Q: What does BEEF-vdW give for TiAsS4 (space group P2/m)?
A: The volume is 22.1 Å³/atom.

Q: What does PET-OMat-S (machine-learned potential) give for Ga3AlBSb5 (space group R3m) (biaxially strained by +1% in the (0001) plane)?
A: The volume is 28.1 Å³/atom.

Q: What does hybrid DFT (HSE06) give for Cd3S2Te (space group Cm) (Imm2 order)?
A: The volume is 28.5 Å³/atom.

Q: What does DFT-PBEsol give for hexagonal beta-CuCNS (uniaxial strain ε = -2.4% along [1-100])?
A: The volume is 16.5 Å³/atom.
As measured, unstrained CuCNS (Pbca) has a volume of 16.53 Å³/atom (diffraction).

Q: What does SevenNet-0 (machine-learned potential) give for Mg2Sn2SbPAs2 (space group P1)?
A: The volume is 29.2 Å³/atom.

Q: What does DFT-PBEsol give for SnGaH5 (space group Immm)?
A: The volume is 11.8 Å³/atom.

Q: What does SOGGA give for Si5Ge6C (space group P3m1) (uniaxial strain ε = -0.75% along [0001])?
A: The volume is 19.5 Å³/atom.

Task: estimate the DFT-PBEsol result for FePt2Pd6 (space group C2/m).
Answer: volume 14.4 Å³/atom

Task: estimate the DFT (LDA) result for TiNbSn2As2 (space group P4mm).
Answer: volume 19.1 Å³/atom

Task: estimate the DFT (LDA) result for chalcopyrite AgGaS2 (space group I-42d).
Answer: volume 20.5 Å³/atom
Measurements on AgGaS2 (I-42d) find a volume of 21.15 Å³/atom (diffraction).

Q: What does MACE-MPA-0 (machine-learned potential) give for CdCoO2 (space group P4/mmm)?
A: The volume is 12.1 Å³/atom.

Task: estimate the hybrid DFT (HSE06) result for Ba3GeO5 (space group P-43m).
Answer: volume 19.1 Å³/atom

Q: What does HSE06+D3 give for C6FI2N3O6 (space group C2) (uniaxial strain ε = -2% along [001])?
A: The volume is 17.0 Å³/atom.

Q: What does DFT (r2SCAN) give for Mg6Rh2Pt (space group P-3m1) (biaxially strained by +1% in the (0001) plane)?
A: The volume is 16.8 Å³/atom.

Task: estimate the mBEEF result for NbAu (space group P4/mmm).
Answer: volume 16.9 Å³/atom

Q: What does DFT-PBEsol give for CsPtF6 (space group R-3m) (uniaxial strain ε = -2% along [1-100])?
A: The volume is 18.0 Å³/atom.

Task: estimate the DFT-PBEsol result for LuPO4 (space group P4/nbm).
Answer: volume 10.4 Å³/atom
As measured, LuPO4 (I41/amd) has a volume of 11.40 Å³/atom (diffraction).

Q: What does optB88-vdW give for CoCuIn (space group I4mm) (12 GPa)?
A: The volume is 13.2 Å³/atom.

Task: estimate the DFT-PBEsol result for Cs2Rb2Au2PAs (space group Pm).
Answer: volume 32.9 Å³/atom

Q: What does hybrid DFT (HSE06) give for CaPt2Au4 (space group I4/mmm) (uniaxial strain ε = +1.2% along [110])?
A: The volume is 18.7 Å³/atom.

Q: What does r2SCAN+D4 give for In4Ga2Te3Se3 (space group P3m1) (8 GPa)?
A: The volume is 26.0 Å³/atom.

Task: estimate the DFT-PBEsol result for Hf3ZrO8 (space group I-42m) (biaxially strained by -2% in the (001) plane).
Answer: volume 10.7 Å³/atom

Q: What does PET-OMat-S (machine-learned potential) give for Hg4SiGe3 (space group R3m)?
A: The volume is 27.8 Å³/atom.

Task: estimate the DFT-PBEsol result for Ti4Si2SnPb (space group P2/m).
Answer: volume 18.5 Å³/atom